DFT results

[DFT-PBEsol] In3NP2 [P3m1]: V/N = 21.9 Å³ per atom
[PBE+U] LiLa4NiO8 [Cmmm]: V/N = 13.1 Å³ per atom
[MACE-MPA-0 (machine-learned potential)] BiRu2AsO6 [R3], -1% (0001) biaxial strain (remark: doubtful: it relaxed to a cell whose proportions differ from the given one's by over 8%): V/N = 12.7 Å³ per atom
[MACE-MPA-0 (machine-learned potential)] paramelaconite (Cu4O3), +3.6% (001) biaxial strain: V/N = 12.8 Å³ per atom [lab value: unstrained Cu4O3 (I41/amd): volume = 12.09 Å³/atom (diffraction)]
[DFT-PBE] tetragonal barium titanate [P4mm], under 8 GPa: V/N = 12.6 Å³ per atom [lab value: BaTiO3 (P4mm) at ambient pressure: volume = 12.81 Å³/atom (298 K, diffraction)]
[PBE+U] Eu2Ni2Ga [Pbam]: V/N = 22.0 Å³ per atom
[PBE+U] Rb2KCrF6 [Fm-3m]: V/N = 18.2 Å³ per atom [lab value: volume = 17.14 Å³/atom (diffraction)]
[MACE-MPA-0+D3(BJ) (machine-learned potential)] InGaAl2N4 [Pmm2]: V/N = 11.8 Å³ per atom
[WC] BaLiAgGeSe4 [I-4]: V/N = 25.8 Å³ per atom
[DFT-PBE] cubic BaSnO3 [Pm-3m]: V/N = 14.6 Å³ per atom [lab value: volume = 13.87 Å³/atom (diffraction)]
[DFT-PBEsol] GeSi2O6 [C2]: V/N = 13.0 Å³ per atom
[DFT-PBEsol] PtBiSb [R3]: V/N = 23.9 Å³ per atom
[DFT-PBEsol] Fe3MnPt3Ni5 [Pmmm]: V/N = 12.1 Å³ per atom
[MACE-MPA-0 (machine-learned potential)] Ba2NbSnO6 [P4/mmm]: V/N = 14.8 Å³ per atom
[DFT (LDA)] Ru2GeSi [Fm-3m]: V/N = 12.7 Å³ per atom
[DFT-PBEsol] Cd2STe [R3m]: V/N = 29.3 Å³ per atom